{"formula": "ordered In0.25Ga0.75N", "sg": "Cm", "measured": "In0.25Ga0.75N (alloy, wurtzite, P63mc): band gap = 2.71 eV (film, spectroscopic ellipsometry); In0.25Ga0.75N (alloy, P63mc): band gap = 2.55 eV (film, 105 nm, 295 K, optical transmission)", "xc": "HSE06", "calculated smallest valence-to-conduction band separation at the same k-point [eV]": 2.18, "calculated E_g (with SOC) [eV]": 2.18}